Calculated properties

With DFT-PBE, we obtain for Cr2Ni12P7 (space group P-6) a volume of 11.5 Å³ per atom.
Calculations on Ga5AlP5As (space group Cm) (+0.5% biaxial strain parallel to (001)) with GFN1-xTB (tight binding) yield a volume of 23.8 Å³ per atom.
With PET-OMAD-S (machine-learned potential), we obtain for Ga3AsSb2 (space group Imm2) (+1% uniaxial strain along [010]) a volume of 26.6 Å³ per atom.
Calculations on Ta3Nb2VN6 (space group P-6) (+1% uniaxial strain along [0001]) with PET-OMAD-S (machine-learned potential) yield a volume of 11.0 Å³ per atom.
Calculations on YTlO3 (space group R32) with SevenNet-0 (machine-learned potential) yield a volume of 15.0 Å³ per atom.
With DFT-PBEsol, we obtain for FeSb2 (space group Pnnm) a volume of 19.3 Å³ per atom. When it is measured, the volume is 20.94 Å³/atom (diffraction).
With PBE+D3(BJ), we obtain for AuCuO4 (space group Amm2) (P = 4 GPa) a volume of 10.7 Å³ per atom.
Calculations on rocksalt SnSb (uniaxial [001] strain of +1%) with DFT-PBEsol yield a volume of 28.5 Å³ per atom. When unstrained SnSb (Fm-3m) is measured, the volume is 28.79 Å³/atom (diffraction).
With DFT (LDA), we obtain for ScInN2 (space group P4/mmm) (uniaxial [110] strain of +1.2%) a volume of 11.8 Å³ per atom.
Calculations on cubic PbTiO3 with SevenNet-l3i5+D3(BJ) (machine-learned potential) yield a volume of 12.3 Å³ per atom. In experiments on PbTiO3 (P4mm), the volume is 12.67 Å³/atom (158 K, diffraction).
Calculations on Ag3PO4 (space group C2/c) (+2% biaxial strain parallel to (010)) with PET-OMat-S (machine-learned potential) yield a volume of 14.7 Å³ per atom. As measured, unstrained Ag3PO4 (P-43n) has a volume of 13.68 Å³/atom (diffraction).
Calculations on Ba2TiSnO6 (space group Pmm2) with DFT-PBE yield a volume of 13.9 Å³ per atom.
With rev-vdW-DF2, we obtain for Ta2W2Se5Te3 (space group P3m1) a volume of 23.1 Å³ per atom.
With PET-OMat-S (machine-learned potential), we obtain for cubic AlLaO3 (space group Pm-3m) a volume of 11.1 Å³ per atom. Measurements on it find a volume of 11.08 Å³/atom (diffraction).
With PET-OMat-S (machine-learned potential), we obtain for HfCrN2 (space group P-6m2) a volume of 9.9 Å³ per atom.
Calculations on Mo4BCP2 (space group P-3m1) with SevenNet-0 (machine-learned potential) yield a volume of 12.9 Å³ per atom.
Calculations on KFe2As2 (space group I4/mmm) (uniaxial [100] strain of +1%) with DFT-PBEsol yield a volume of 18.9 Å³ per atom.
Calculations on Mg2TiSiO6 (space group R3) (-0.8% biaxial strain in the (10-10) plane) with DFT-PBE yield a volume of 9.6 Å³ per atom.
Calculations on argutite (GeO2) with DFT-PBE yield a volume of 9.7 Å³ per atom. When GeO2 (P42/mnm) is measured, the volume is 9.26 Å³/atom (diffraction).
With DFT-r2SCAN, we obtain for InGaSeTe (space group Ima2) (-2.4% biaxial strain parallel to (001)) a volume of 28.6 Å³ per atom.
With DFT (LDA), we obtain for TaIrO4 (space group P21/c) a volume of 9.9 Å³ per atom.
Calculations on GdLaPd4 (space group F-43m) (+2% biaxial strain in the (001) plane) with PET-OMat-S (machine-learned potential) yield a volume of 20.1 Å³ per atom.
Calculations on Zn4SnGeSi2N8 (space group P1) (-3% biaxial strain parallel to (001)) with DFT-PBE yield a volume of 11.2 Å³ per atom.
Calculations on TiTa4Ru5 (space group P4/mmm) with DFT-r2SCAN yield a volume of 15.5 Å³ per atom.
Calculations on Cu3Au-type Ag3Au with PET-OMAD-S (machine-learned potential) yield a volume of 16.6 Å³ per atom.
With Stillinger-Weber (force field), we obtain for Cd2SSe (space group Pmc21) a volume of 26.2 Å³ per atom.
With DFT (LDA), we obtain for Sn3GeTe8 (space group P2/m) a volume of 29.0 Å³ per atom.
With MACE-MPA-0 (machine-learned potential), we obtain for 2H-AlP a volume of 20.8 Å³ per atom.
Calculations on CdZnS2 (space group P-4m2) (uniaxial [100] strain of -1.5%) with DFT-PBE yield a volume of 22.8 Å³ per atom.
With SevenNet-l3i5 (machine-learned potential), we obtain for hcp In (space group P63/mmc) (remark: doubtful: it relaxed to a cell whose proportions differ from the given one's by over 8%) a volume of 27.8 Å³ per atom. In experiments on In (I4/mmm), the volume is 26.02 Å³/atom (diffraction).
With MEAM (force field), we obtain for Nb4C3 (space group R-3m) (uniaxial [11-20] strain of -1%) (remark: doubtful: the cells may differ in a second way, such as a distortion that only some of them made, so their differences needn't come from the stated change) a volume of 12.9 Å³ per atom.
With Stillinger-Weber (force field), we obtain for Zn4S3Se (space group P3m1) (+1% biaxial strain parallel to (0001)) a volume of 20.8 Å³ per atom.